Simulation summary

| Crystal | Symmetry | System | Method | Remark | Result | experimental value |
|---|---|---|---|---|---|---|
| Cd₄K₂Cs₂AsP₃ | Cm, no. 8 | - | TM | - | theoretical E_g 0.26 eV | - |
| potassium lithium phosphide K₂LiP | R3m, no. 160 | - | r²SCAN | doubtful: two programs disagree under PBEsol | c 17.13 Å | - |
| barium strontium cadmium arsenide BaSrCdAs₂ | Cmc2₁, no. 36 | - | r²SCAN | - | hole effective mass m_h* harmonically averaged over directions 0.293 m_0 | - |
| Sr3CaBr8 | I4/mmm | +1.5% uniaxial strain along [001] | evGW0@PBEsol | - | theoretical minimum vertical band gap 6.052 eV | - |
| intermetallic Ta₄Nb₅ | P3̄m1, no. 164 | constrained to the Ta₄W₅ lattice | r²SCAN | - | 300 K lattice-scattering resistivity in the basal plane 17.51 uOhm cm; ρ_ph(300 K) along c 17.97 uOhm cm; λ 1.108; electronic mean free path at T = 300 K 2.955 nm | - |
| Ba2SeH2 | P-3m1 | on the lattice of Sr2SeH2 | GGA-PBEsol | - | static dielectric constant ε_0 9.5 | - |
| silicon (Si) | Ia3̄, no. 206 | - | SG4 | without LO-TO splitting | ω_max(Γ) 478 cm-1 | Si (Fd-3m): highest zone-centre phonon = 520 cm⁻¹ (Raman scattering) |
| vanadium chromium oxide VCrO₂ | R3̄m, no. 166 | - | GGA-PBEsol | not the ground state | volumetric mass density 5.551 g/cc; average nearest-neighbor distance 1.918 Å; unit-cell parameter a 2.749 Å; c 18.50 Å; average of the 2 shortest interatomic distances from the Cr site 1.896 Å | - |
| InGa2Al2P5 | Imm2 | - | DFT-LDA | - | enthalpy of formation -0.44 eV/atom | - |
| zinc cadmium tin oxide ZnCdSn₃O₈ | Cm, no. 8 | uniaxially strained by +0.5% along [010] | HSE | - | theoretical minimum vertical band gap 2.982 eV | - |
| Al₂Ag₂SeS₃ | C2, no. 5 | - | MACE-MPA-0 (machine-learned potential) | - | enthalpy of formation -0.73 eV/atom | - |
| MoFe2Rh | I4/mmm | - | GGA-PBEsol | - | volumetric mass density 10.56 g/cc; average nearest-neighbor distance 2.576 Å; unit-cell parameter a 3.680 Å; c 7.213 Å; average of the 12 shortest interatomic distances from the Mo site 2.585 Å | - |
| intermetallic Li₂Pd₃Zn | P4/mmm, no. 123 | - | MACE-MPA-0 (machine-learned potential) | - | volume per atom 13.9 Å³ per atom | - |
| Mg₂SiGeBi₄ | I4̄, no. 82 | - | SG4 | without LO-TO splitting | ω_max(Γ) 299 cm-1 | - |
| intermetallic Ti₄TaV₃Mn₂ | Amm2, no. 38 | +3% [100] uniaxial strain, lateral dimensions fixed | r²SCAN | - | frequency of the lowest Γ-point optical mode (negative values denote imaginary frequencies) 79.99 cm-1 | - |
| intermetallic Au₃Zn₂Al | Cmmm, no. 65 | P = 10 GPa | r²SCAN | - | volume per atom 14.8 Å³ per atom | - |
| Mg3ZnGe4O12 | C2 | - | HSE | - | theoretical E_g 4.33 eV | - |
| Y4AgAl3 | I4/mmm | - | r²SCAN | - | volume per atom 23.8 Å³ per atom | - |
| intermetallic YZn₂Al | R3̄m, no. 166 | - | optB88-vdW | - | volume per atom 19.7 Å³ per atom | - |
| Sb₂SSeTe | P2₁/m, no. 11 | - | MACE-MPA-0+D3(BJ) (machine-learned potential) | - | volume per atom 27.7 Å³ per atom | - |
| In₆P₃AsSb₂ | P3m1, no. 156 | uniaxially strained by -1% along [11̄00] | HISS | - | volume per atom 28.3 Å³ per atom | - |
| CsHO | Cmc2₁, no. 36 | (001) plane strained biaxially by -3% | MACE-MPA-0 (machine-learned potential) | - | frequency of the lowest Γ-point optical mode (negative values denote imaginary frequencies) 52.35 cm-1 | - |
| CaSrS₂O₈ | P3̄m1, no. 164 | - | MACE-MPA-0 (machine-learned potential) | - | stiffness matrix element C44 29.93 GPa; Poisson's ratio (Voigt–Reuss–Hill average) 0.306; aggregate compressional wave velocity V_P 5.234 km s⁻¹; transverse sound velocity v_t of the polycrystalline aggregate 2.768 km s⁻¹; Θ_D (elastic) 369.2 K | - |
| In3Ga4P6As | R3m | +3% biaxial strain in the (0001) plane | MACE-MPA-0+D3(BJ) (machine-learned potential) | - | frequency of the lowest Γ-point optical mode (negative values denote imaginary frequencies) 32.90 cm-1 | - |
| ZrAgRb₂OF₅ | I4mm, no. 107 | - | r²SCAN | without LO-TO splitting | ω_max(Γ) 795 cm-1 | - |
| LiBeN | P21/c | - | PET-OMat-S (machine-learned potential) | - | volume per atom 8.5 Å³ per atom | volume = 8.58 Å³/atom (diffraction) |
| V₂HfC₂N | P3m1, no. 156 | constrained to the HfTi₂C₂N lattice | r²SCAN | - | near-Fermi-level density of states (DOS, window half-width ≈ 0.2 eV) 0.395 states/eV per atom; intraband plasma frequency ω_p (isotropic average) 3.434 eV; in-plane Drude plasma frequency 3.980 eV; intraband plasma energy for polarisation parallel to the c axis 1.922 eV; ρ_0λ averaged over transport directions 15.15 10⁻¹⁶ Ω m²; ρλ figure of merit for basal-plane transport 11.45 10⁻¹⁶ Ω m² | - |
| SrInSiH | P3m1 | - | evGW0@r2SCAN | - | theoretical E_g 1.07 eV | - |
| In₃LuC₆N₁₂ | R3, no. 146 | - | HSE | - | enthalpy of formation -0.16 eV/atom | - |
| intermetallic Al₂Ir | Pmmm, no. 47 | constrained to the Al₂Cu lattice | r²SCAN | doubtful | near-Fermi-level density of states (DOS, window half-width ≈ 0.2 eV) 0.301 states/eV per atom | - |
| LiZn2ScSe4 | I-42m | - | HISS | doubtful | hole effective mass m_h* harmonically averaged over directions 1.056 m_0 | - |
| TiTaNb2 | Pmmm | - | HSE | - | theoretical E_g 0.00 eV | - |